DFT results

Ruddlesden-Popper Fe2Sr3O7, point defect C_O (site 1 of 3), on 1 of 28 sublattice sites / r2SCAN+rVV10 / DOS within ~0.4 eV of EF: 0.148 states/eV per atom / total spin moment ms of the cell: 29.18 μB / maximum site-projected spin moment: 3.422 μB
hexagonal Al3LaGe2 (space group P6_3/mmc), point defect Zn_Al (7-fold site), on 1 of 18 sublattice sites / HSE06 / DOS within ~0.4 eV of EF: 0.369 states/eV per atom
CuPd5AuSn (space group Amm2) / HSE06 / DOS within ~0.4 eV of EF: 0.267 states/eV per atom / ΔH_mix relative to Cu6AuSn (P-6m2) and Pd6AuSn (P-6m2): -72.77 meV/atom
Cu4Al3 (space group R3m), Zn substituting for Al (site 3 of 3), 8.33% Zn / PBEsol / DOS within ~0.4 eV of EF: 0.297 states/eV per atom
triclinic ordered Si3.5Ge1.5C2 (space group P1), neutral point defect V_Si (site 2 of 7), 28-site supercell / HISS / DOS within ~0.4 eV of EF: 0.142 states/eV per atom
trigonal Al3RuZr3Ge2 (space group P31m), point defect In_Ge, on 1 of 6 sublattice sites / HSE06 / DOS within ~0.4 eV of EF: 0.391 states/eV per atom
tetragonal Sn5Mg2 (space group P4/mbm), point defect Pb_Sn (site 1 of 2), 10% Pb-doped / HSE06 (remark: doubtful) / DOS within ~0.4 eV of EF: 0.395 states/eV per atom
tetragonal Ga4Zn3Ba (space group P4/mmm), neutral point defect V_Ga, 32-site supercell / PBEsol / DOS within ~0.4 eV of EF: 0.433 states/eV per atom
Sc5AuAl4 (space group P4/mmm), neutral Sc vacancy (site 2 of 3), 40-atom cell / r2SCAN / DOS within ~0.4 eV of EF: 0.581 states/eV per atom
Ag2In (space group P-6m2), Zn substituting for In (site 1 of 3), 1 in 16 / HSE06 (remark: doubtful) / DOS within ~0.4 eV of EF: 0.218 states/eV per atom
tetragonal V2GdO4 (space group I4_1/amd), point defect Ta_Gd, on 1 of 4 sublattice sites / HSE06 (remark: not the ground state) / DOS within ~0.4 eV of EF: 0.137 states/eV per atom / degree of spin polarisation around EF: 100 % / total spin moment ms of the cell: 43 μB / maximum site-projected spin moment: 6.932 μB
trigonal Ta3HfC2 (space group P-3m1), point defect Na_Hf, 16.7% Na-doped / HISS / DOS within ~0.4 eV of EF: 0.277 states/eV per atom
Ti3Sn (space group Pm-3m), Pb substituting for Sn, 1 in 8 / HSE06 / DOS within ~0.4 eV of EF: 0.905 states/eV per atom
Sr2TaNbO6 (space group P4/mmm), neutral Nb-on-Ta antisite, 40-atom cell / TM / DOS within ~0.4 eV of EF: 0.256 states/eV per atom
cubic InNiRhZr (space group F-43m), point defect Ga_In, on 1 of 8 sublattice sites / PBEsol / DOS within ~0.4 eV of EF: 0.780 states/eV per atom
monoclinic Pt2Ca2SiGe (space group P2_1) / PBEsol / DOS within ~0.4 eV of EF: 0.301 states/eV per atom / polycrystalline shear modulus in the Voigt-Reuss-Hill approximation: 13.84 GPa / E_VRH: 39.37 GPa / largest normal-mode wavenumber at the simulation cell's Brillouin-zone center: 424.9 1/cm / ΔH_mix relative to CaPtSi (P213) and CaPtGe (P213): -3.349 meV/atom / Poisson's ratio νH in the Hill approximation: 0.422
tetragonal AgPt9V2 (space group P4/mmm), point defect Au_Pt (site 1 of 4), on 1 of 18 sublattice sites / r2SCAN+rVV10 / DOS within ~0.4 eV of EF: 0.808 states/eV per atom / degree of spin polarisation around EF: 29.55 % / maximum site-projected spin moment: 1.325 μB
orthorhombic VMoTa2S8 (space group Pmm2) / r2SCAN+D3(BJ) / DOS within ~0.4 eV of EF: 0.318 states/eV per atom / degree of spin polarisation around EF: -12.61 % / maximum site-projected spin moment: 1.303 μB
orthorhombic AlPt2 (space group Pnma), point defect Ga_Pt (site 1 of 2), on 1 of 16 sublattice sites / PBEsol / DOS within ~0.4 eV of EF: 0.310 states/eV per atom
trigonal Al2Co3Mn (space group P-3m1), point defect Si_Al (site 3 of 3), on 1 of 12 sublattice sites / PBEsol / DOS within ~0.4 eV of EF: 0.559 states/eV per atom / degree of spin polarisation around EF: 58.55 % / total spin moment ms of the cell: 25.33 μB / maximum site-projected spin moment: 2.728 μB
AlFe2B2 MAB phase / rMS-RPBEl / DOS within ~0.4 eV of EF: 0.252 states/eV per atom / degree of spin polarisation around EF: 10.15 % / maximum site-projected spin moment: 1.491 μB; vs observed: ordered moment = 1.3 μB (for Fe, at 8 K, by neutron diffraction, on a powder)
trigonal Al2Ta3ZrC2 (space group P3m1), neutral point defect Al_i, 32-site supercell / rev-vdW-DF2 / DOS within ~0.4 eV of EF: 0.304 states/eV per atom
tetragonal USiS (space group P4/nmm), neutral point defect H_i, 24-site supercell / HSE06 / DOS within ~0.4 eV of EF: 0.286 states/eV per atom / degree of spin polarisation around EF: 25.76 % / total spin moment ms of the cell: 16.52 μB / maximum site-projected spin moment: 1.833 μB
Zr2Ta2WC5 (space group C2/m), O substituting for C (next to 3 Ta and 3 Zr), 1 in 15 / r2SCAN+D3(BJ) / DOS within ~0.4 eV of EF: 0.261 states/eV per atom